compound; symmetry; case; method; remark; result; lab value
tetragonal Cu₃In; #139; (100) slab, slab thickness = 9.5 Å; DFT-PBEsol; -; mean density of states in a window of roughly ±0.2 eV centred on E_F 0.347 states/eV per atom; -
Ga2Te5; I4/m; -; DFT (r2SCAN); -; "a 8.145 Å; lattice constant c 6.916 Å"; a = 7.913, c = 6.848 Å (X-ray diffraction)
RhPt2Zn; I4/mmm; neutral Pt vacancy, 32-atom cell, from the pure elements; MACE-MPA-0 (machine-learned potential); -; ΔE_f 1.4 eV; -
Nb2AlC MAX phase; P63/mmc; Sb substituting for Al, 1 in 8; hybrid DFT (HSE06); -; mean density of states in a window of roughly ±0.4 eV centred on E_F 0.300 states/eV per atom; -
Ir5CoAl4; P4/mmm; (110) surface, 4.2 Å film; DFT (r2SCAN); doubtful; workfunction 5.0 eV; -
cubic TiRu₂Ge; #225; (110) slab, slab thickness = 8.5 Å; hybrid DFT (HSE06); -; workfunction 4.3 eV; -
triclinic ordered Ta₀.₅Nb₀.₅Ir₂; #1; -; PET-OMat-S (machine-learned potential); -; atomic volume 16 Å^3/atom; -
orthorhombic Hf₂Zr₃Rh₃; #71; (100) slab, slab thickness = 8.5 Å; hybrid DFT (HSE06); -; mean density of states in a window of roughly ±0.2 eV centred on E_F 0.480 states/eV per atom; -
orthorhombic ZnTeMoO₆; #18; 2D form, 2-layer; r2SCAN+rVV10; -; cleavage energy 0.5 J m-2; -
cubic Ti₂Ni; #227; Pb_Ti center (14-fold site), 1/16 substitution; PET-OMat-S (machine-learned potential); -; ΔE_sub 0.4 eV; -
trigonal ordered Ga₀.₂₅Al₀.₇₅P₀.₂₅As₀.₇₅; #156; P_Ga× center, 32-atom supercell; hybrid DFT (HSE06); -; "calculated width of the largest electronic gap close to E_F 0.285 eV; calculated occupied-unoccupied gap 0.285 eV"; -
rhombohedral SrNiCuGa; #160; -; HSE12; -; mean density of states in a window of roughly ±0.4 eV centred on E_F 0.375 states/eV per atom; -
tetragonal Mg₃Sc₄Ru; #123; -; DFT-PBEsol; -; lowest optical phonon frequency at Γ (imaginary shown as negative) 69.30 cm-1; -
tetragonal Ti₃Ru₂; #123; (110) slab, slab thickness = 4.3 Å; hybrid DFT (HSE06); -; workfunction 4.2 eV; -
wolframite-type magnesium molybdate; #13; (010) slab, slab thickness = 17.1 Å; DFT-PBEsol; -; electron affinity 4.2 eV; -
tetragonal FeRhCu₂; #119; (100) slab, slab thickness = 3.7 Å; hybrid DFT (HSE06); doubtful: it includes the strain energy of another functional's geometry; surface energy 1.8 J m-2; -
monoclinic CdZn₅S₄Se₂; #6; -; DFT (r2SCAN); -; "a 6.810 Å; unit cell dimension b 3.924 Å; lattice constant c 9.655 Å"; -
orthorhombic YPt₂Ge; #62; (001) slab, slab thickness = 8.3 Å; DFT-PBEsol; doubtful; mean density of states in a window of roughly ±0.2 eV centred on E_F 0.405 states/eV per atom; -
tetragonal ZrMnGe₂; #129; (100) slab, slab thickness = 11.2 Å; HISS; -; calculated energy gap 0.0 eV; -
monoclinic HfZr₄MoN₆; #6; V_N× center (next to 1 Hf and 5 Zr), supercell size: 24 atoms, reference: pure elements; hybrid DFT (HSE06); doubtful: it includes the strain energy of another functional's geometry; ΔE_f 3.3 eV; -
Ag4Al5; C2/m; Pb substituting for Ag (next to 5 Ag and 7 Al), 1 in 12; PET-OMat-S (machine-learned potential); -; ΔE_sub 1.2 eV; -
HfZr₂Se₃Te₃; -; Br_Te center (site 3 of 3) in a sheet, 1/9 substitution; DFT-PBEsol; -; workfunction 4.9 eV; -
tetragonal Mg₃Si₂; #96; (100) slab, slab thickness = 7.8 Å; DFT (LDA); doubtful: it includes the strain energy of another functional's geometry; surface energy 0.8 J m-2; -
tetragonal Au₅Ag; #123; Cu_Ag center, 1/4 substitution; optPBE-vdW; -; ΔE_sub 0.2 eV; -